First-principles data

Q: What does DFT (PBE) give for the (100) surface of HfWO4 (Cmmm) (10.2 Å film)?
A: The computed energy band gap is 0.00 eV.

Q: What does DFT (PBEsol) give for a (10-10) surface slab of TaNbC2 (~8 Å thick, outermost C replaced by P)?
A: The work function φ is 5.00 eV.

Q: What does DFT (PBE) give for NiCu4 (C2/m)?
A: The shortest interatomic contact is 2.524 angstrom.

Q: What does DFT (PBE) give for the neutral point defect Mo_Ta (next to 6 N) in Mo2Ta2CN3 (P3m1, trigonal) (32-atom supercell, referenced to the pure elements)?
A: The defect formation enthalpy ΔHf is 0.98 eV.

Q: What does HSE06 hybrid DFT give for zirconium titanate (P2/c, monoclinic)?
A: The computed energy band gap is 4.28 eV.
Measurements on ZrTiO4 (alloy, Pbcn) find a band gap of 3.65 eV (diffuse reflectance at room temperature).

Task: estimate the rVV10 result for In2GaSc2AlN6 (Cm, monoclinic) (remark: doubtful).
Answer: hole conductivity effective mass (directional harmonic mean) 1.775 m_e

Q: What does r2SCAN meta-GGA give for Si2GeC (P-4m2, tetragonal)?
A: The near-Fermi-level density of states (DOS, window half-width ≈ 0.4 eV) is 0.117 states/eV per atom.

Q: What does DFT (PBE) give for the (11-20) surface of MgZnO2 (P3m1) (4.9 Å film)?
A: The conduction band minimum below the vacuum level is 3.46 eV.

Q: What does PBEsol+D3 give for the (010) facet of GeSi2N4 (P2_1/m, monoclinic) (d_slab = 4.4 Å)?
A: The conduction band minimum below the vacuum level is 5.22 eV.

Q: What does DFT (PBE) give for the neutral point defect V_Se in a sheet of HfSSe (supercell size: 36 atoms) (remark: doubtful)?
A: The net μ_spin per cell is 0.495 μB and the highest spin moment of any atom is 0.030 μB.

Task: estimate the r2SCAN meta-GGA result for RhCo (C2/m, monoclinic).
Answer: computed energy band gap 0.00 eV

Q: What does DFT (PBEsol) give for the (110) facet of fct iron platinum (d_slab = 9.5 Å)?
A: The surface energy is 2.56 J/m².

Task: estimate the DFT (PBE) result for the (11-20) facet of RuNiAl6 (P-6m2, hexagonal) (d_slab = 8.4 Å) (remark: doubtful: it includes the strain energy of another functional's geometry).
Answer: surface energy 1.16 J/m²

Task: estimate the LDA (VWN) result for a two-dimensional (2D) nanosheet of 2H-tungsten(IV) telluride (2-layer).
Answer: hole conductivity effective mass (directional harmonic mean) 0.423 m_e

Q: What does DFT (PBEsol) give for the (0001) facet of hcp lutecium (d_slab = 8.0 Å)?
A: The work function φ is 3.38 eV.
Measurements on Lu (P63/mmc) find a work function of 3.3 eV (experimental value quoted from Michaelson's 1977 compilation).

Q: What does DFT (PBEsol) give for the (010) facet of tellurium(IV) oxide (P2_12_12_1, orthorhombic) (d_slab = 9.9 Å)?
A: The E_vac − E_VBM is 5.61 eV.

Q: What does SevenNet-0 (machine-learned potential) give for the neutral point defect Si_Ti in TiHf2Si6 (C222, orthorhombic) (36-atom supercell, referenced to the pure elements)?
A: The defect formation enthalpy ΔHf is 2.83 eV.

Task: estimate the DFT (PBE) result for the (010) facet of orthorhombic molybdenum hemicarbide (d_slab = 9.0 Å) (remark: doubtful: it includes the strain energy of another functional's geometry).
Answer: surface energy 3.14 J/m²

Q: What does DFT-LDA give for the (11-20) surface of Ta2CN (P3m1) (6.5 Å film)?
A: The near-Fermi-level density of states (DOS, window half-width ≈ 0.2 eV) is 0.443 states/eV per atom.

Q: What does r2SCAN meta-GGA give for the (110) surface of BN (F-43m) (3.8 Å film) (remark: doubtful: it includes the strain energy of another functional's geometry)?
A: The surface energy is 3.21 J/m².

Task: estimate the DFT (PBE) result for BaSrHfTiO6 (I-4, tetragonal).
Answer: density 6.709 g/cm3, mean distance to the closest neighbouring atom 2.165 angstrom, cell parameter a 5.761 angstrom, lattice parameter c 8.164 angstrom, average distance d_avg from Hf to the 6 nearest atoms 2.088 angstrom and average distance d_avg from Ti to the 6 nearest atoms 1.993 angstrom

Q: What does PW91 give for the (110) facet of Heusler NbRu2Al (d_slab = 8.7 Å)?
A: The near-Fermi-level density of states (DOS, window half-width ≈ 0.2 eV) is 0.584 states/eV per atom.

Q: What does DFT (PBEsol) give for a neutral Cd vacancy (site 2 of 2) in Cd2HgZn3Te6 (P3m1) (36-atom cell) (remark: doubtful)?
A: The net μ_spin per cell is 0.473 μB and the highest spin moment of any atom is 0.066 μB.

Task: estimate the DFT (PBEsol) result for the point defect Mg_Zn in Ta6NiZn (Pm-3, cubic) (1 out of 4) (remark: doubtful).
Answer: near-Fermi-level density of states (DOS, window half-width ≈ 0.4 eV) 1.056 states/eV per atom

Task: estimate the HSE06@PBE result for the (100) surface of SnSiO4 (I-4) (5.3 Å film).
Answer: computed smallest valence-to-conduction band gap at the same k-point 4.403 eV

Q: What does rVV10 give for a (0001) surface slab of CoCu2 (parent-cubic {111} orientation, with a thickness of about 13 Å)?
A: The work function φ is 5.13 eV.

Q: What does DFT (PBEsol) give for Ta5Sb2As2 (C2/m)?
A: The density is 12.60 g/cm3, the mean distance to the closest neighbouring atom is 2.674 angstrom, the cell parameter a is 14.04 angstrom, the b is 3.429 angstrom, the lattice parameter c is 9.684 angstrom and the angle β between the conventional lattice vectors a and c is 132.8 degrees.

Task: estimate the r2SCAN meta-GGA result for TiRu (R-3m).
Answer: computed energy band gap 0.00 eV
Experimentally, TiRu (B2, Pm-3m) has a band gap of 0 eV (a metal, no gap).

Q: What does RPBE+SOC give for germanium(IV) selenide (P-3m1, trigonal)?
A: The near-Fermi-level density of states (DOS, window half-width ≈ 0.2 eV) is 0.256 states/eV per atom and the mean carrier speed at the Fermi energy is 3.199 10⁵ m/s.

Task: estimate the r2SCAN meta-GGA result for Zn2SnO4 (Pbam) (remark: doubtful: it includes the strain energy of another functional's geometry).
Answer: heat of formation -1.69 eV atom⁻¹

Q: What does r2SCAN meta-GGA give for the (010) facet of Sc2TiSiO7 (Cm, monoclinic) (d_slab = 4.3 Å)?
A: The surface energy is 1.52 J/m².

Q: What does HSE06 hybrid DFT give for MnNiF4 (Cmmm, orthorhombic)?
A: The computed occupied-unoccupied gap is 4.194 eV and the highest spin moment of any atom is 4.201 μB.